| crystal | space group | theory | calculated electronic band gap [eV] | expt. |
|---|---|---|---|---|
| CuPt-ordered Ga₀.₅Al₀.₅As | - | DD-r²SCANH with spin-orbit coupling | 1.7 | - |
| Sr4Zn | I4/mmm | r2SCAN meta-GGA | 0.0 | - |
| CaF2 | Fm-3m | DD-r²SCANH | 12.8 | band gap 12.0 eV |
| K₃AlO₃ | C2/m | DD-r²SCANH | 6.8 | - |
| TlSb | C2/m | r2SCAN meta-GGA | 0.0 | - |
| GaAlO₃ | R3̄ | DD-r²SCANH with spin-orbit coupling | 7.7 | GaAlO3 (alloy, R-3c): band gap 6.45 eV (film, XPS energy-loss onset) |
| MgBeSn₂P₄ | I4̄ | r²SCANh | 2.0 | - |
| BaCa₂RhO₅ | Immm | HSE06 hybrid DFT | 1.6 | - |